Simulation summary

OFR2 gives YV2Sn2 (#139) a calculated energy band gap of 0.00 eV. HSE gives YAgAs (#194) (in the YPdAs lattice) a calculated energy band gap of 0.00 eV. Experimentally, unstrained Pt3In (Cu3Au type, Pm-3m) has a band gap of 0 eV (a metal, no gap). optB88-vdW gives L12 Pt3In (#221) (+2.25% uniaxial deformation along [111]) a calculated energy band gap of 0.00 eV. B1WC gives Ga5AlP4Sb2 (Pmm2) (+1.5% biaxial strain in the (001) plane, other dimensions held) a calculated energy band gap of 1.04 eV. Measurements on unstrained NbSe2 (P63/mmc) find a band gap of 0 eV (a metal, no gap). GFN1-xTB (tight binding) gives 3R-NbSe2 (ε_biax = -1% in the (0001) plane) (remark: doubtful: it relaxed to a cell whose proportions differ from the given one's by over 8%) a calculated energy band gap of 0.00 eV. HSE12 gives Mg2CdO3 (#164) a calculated energy band gap of 4.16 eV. HSE gives In2AlPSb2 (#8) (at 4 GPa) a calculated energy band gap of 1.27 eV. AM05 gives K3SbS3 (#160) a calculated energy band gap of 2.65 eV. rVV10 predicts that HfMo2O8 (#164) (remark: doubtful: it relaxed to a cell whose proportions differ from the given one's by over 8%) has a calculated energy band gap of 3.22 eV. vdW-DF-cx gives La6Cd3In (#25) (in the La6Tl3In lattice) a calculated energy band gap of 0.00 eV. HSE predicts that MgBeHg2S4 (#121) has a calculated energy band gap of 2.09 eV. B3PW91 predicts that ordered Mg0.25Cd0.75Se (#215) (in the MgCd3S4 lattice) has a calculated energy band gap of 2.73 eV. GGA-PBEsol gives YScIn2N4 (#25) (under uniaxial strain of -3% in the [001] direction, other dimensions fixed) a calculated energy band gap of 1.62 eV. HSE gives LaPdGa (P-6m2) a calculated energy band gap of 0.00 eV. AM05 predicts that InGaV2O8 (#12) has a calculated energy band gap of 3.03 eV. HSE gives ordered Mg0.25Cd0.75O (#139) a calculated energy band gap of 1.26 eV.